Calculated properties

Al4Ga2AsPSb4 (#156); DFT-PBE; lattice constant a: 4.259 Å; length of lattice vector c: 20.89 Å; theoretical density: 4.253 g/cm3; mean nearest-neighbour (NN) spacing: 2.561 Å; shortest bond length from As to its first coordination sphere: 2.498 Å; maximum distance from As to its first-shell neighbors: 2.566 Å
lanarkite-type MoPb2O5; DFT-r2SCAN; lattice constant a: 14.25 Å; unit-cell parameter b: 5.821 Å; length of lattice vector c: 7.359 Å; theoretical density: 7.008 g/cm3; mean nearest-neighbour (NN) spacing: 1.975 Å; β (conventional cell): 113.5 deg [observed: a = 14.217, b = 5.787, c = 7.329 Å (powder X-ray diffraction, on the paper's own axes), density 7.1 g/cm³ (single crystal)]
K2CdFeF6 (P4/mmm); PBE+U; lattice constant a: 4.368 Å; length of lattice vector c: 8.581 Å
MoTe2, 2D form, uniaxially strained in-plane by +2%, normal to a shortest lattice vector; DFT-PBE; lattice constant a: 3.441 Å; unit-cell parameter b: 6.488 Å; mean nearest-neighbour (NN) spacing: 2.754 Å; separation of the outermost nuclei along the surface normal: 4.141 Å; shortest bond length from Mo to its first coordination sphere: 2.712 Å; maximum distance from Mo to its first-shell neighbors: 2.924 Å
PdPtSi2 (#26), (001)-plane biaxial strain: +1%; DFT-PBEsol; lattice constant a: 3.576 Å; unit-cell parameter b: 6.070 Å; length of lattice vector c: 5.507 Å; theoretical density: 9.937 g/cm3; mean nearest-neighbour (NN) spacing: 2.427 Å; shortest bond length from Pt to its first coordination sphere: 2.415 Å
Ga2B2N3P (#25), under 2 GPa pressure; rev-vdW-DF2; lattice constant a: 3.018 Å; unit-cell parameter b: 6.174 Å; length of lattice vector c: 5.368 Å; theoretical density: 3.886 g/cm3; mean nearest-neighbour (NN) spacing: 1.607 Å; mean first-shell distance at the Ga site: 1.870 Å
ordered GaAs0.625Sb0.375 (#8), under uniaxial strain of +1% in the [001] direction; DFT-PBE; lattice constant a: 13.88 Å; unit-cell parameter b: 4.185 Å; length of lattice vector c: 14.67 Å; theoretical density: 5.139 g/cm3; mean nearest-neighbour (NN) spacing: 2.527 Å; shortest bond length from As to its first coordination sphere: 2.474 Å
ordered Ga1.5Al0.5O3 (#8), under 7.5 GPa pressure; DFT-PBE; lattice constant a: 12.07 Å; unit-cell parameter b: 3.001 Å; length of lattice vector c: 5.776 Å; theoretical density: 5.433 g/cm3; mean nearest-neighbour (NN) spacing: 1.856 Å; shortest bond length from Ga to its first coordination sphere: 1.834 Å